{"formula": "monoclinic AuAlS2", "sg": "#15", "case": "+0.75% biaxial strain in the (001) plane", "xc": "GW (G0W0 from HSE06)", "calculated smallest direct gap [eV]": 2.152}
{"formula": "C54 TiSi2", "case": "+2.4% uniaxial strain along [001]", "xc": "PET-OMat-S (machine-learned potential)", "volume [Å³/atom]": 14.4, "expt.": "unstrained TiSi2 (Fddd): volume 14.14 Å³/atom (diffraction)"}
{"formula": "quartz-type GeO2", "xc": "DFT-PBEsol", "remark": "without LO-TO splitting", "top optical phonon [cm-1]": 903, "expt.": "highest zone-centre phonon 960 cm⁻¹ (Raman)"}
{"formula": "hexagonal YAl2", "sg": "#191", "case": "-2% biaxial strain in the (0001) plane", "xc": "DFT (LDA)", "remark": "without LO-TO splitting", "top optical phonon [cm-1]": 404}
{"formula": "tetragonal HfPt2Au", "sg": "#123", "xc": "DFT-PBEsol", "remark": "without LO-TO splitting", "top optical phonon [cm-1]": 152}
{"formula": "tetragonal ordered Sc0.5Ga0.25Al0.25N", "sg": "#123", "case": "at 7.5 GPa", "xc": "hybrid DFT (HSE06)", "volume [Å³/atom]": 9.9}
{"formula": "tetragonal ZnGa2Se4", "sg": "#111", "xc": "SCAN+rVV10", "volume [Å³/atom]": 23.5}
{"formula": "K2ThCu2S4", "sg": "C2/m", "case": "+1.5% biaxial strain in the (100) plane", "xc": "DFT-PBEsol", "lowest optical phonon at the zone centre (negative if imaginary) [cm⁻¹]": 66.17}
{"formula": "monoclinic ordered Na0.5Li1.5SrS2", "sg": "#8", "xc": "DFT (r2SCAN)", "lowest optical phonon at the zone centre (negative if imaginary) [cm⁻¹]": 94.94, "mean electronic relative permittivity": 3.866, "long-wavelength refractive index (mean over directions)": 1.966}
{"formula": "orthorhombic TaZr2TiN4", "sg": "#65", "xc": "MACE-MPA-0 (machine-learned potential)", "lowest optical phonon at the zone centre (negative if imaginary) [cm⁻¹]": -50.97}
{"formula": "rhombohedral Ag6TeSe6", "sg": "#166", "xc": "DFT-PBEsol", "energy of formation [eV/atom]": 0.05}
{"formula": "MgGaAlSeSTe2", "sg": "P1", "xc": "DFT (r2SCAN)", "calculated band gap [eV]": 2.25}